Simulation summary

r2SCAN+D3(BJ) run on NbWSe3Te (P3m1) finished: near-Fermi-level density of states (DOS, window half-width ≈ 0.2 eV) = 0.522 states/eV per atom
GLLB-SC run on rhombohedral TiBaO3 (R3m, #160), -1.5% biaxial strain in the (0001) plane finished: electron effective mass = 0.98 m0 [experiment: unstrained TiBaO3 (phase not stated): electron mass 10 m_e (smallest effective mass, slightly oxygen-deficient)]
PBE0+D3(BJ) run on Zn3MgO4 (P3m1, #156), +2.4% biaxial strain in the (0001) plane finished: theoretical band gap = 3.51 eV [experiment: Zn3MgO4 (alloy, P63mc): band gap 3.83 eV (film, optical absorption)]
DFT (LDA) run on B2 AlIr (Pm-3m, #221), -3% uniaxial strain along [111] (remark: doubtful) finished: near-Fermi-level density of states (DOS, window half-width ≈ 0.2 eV) = 0.240 states/eV per atom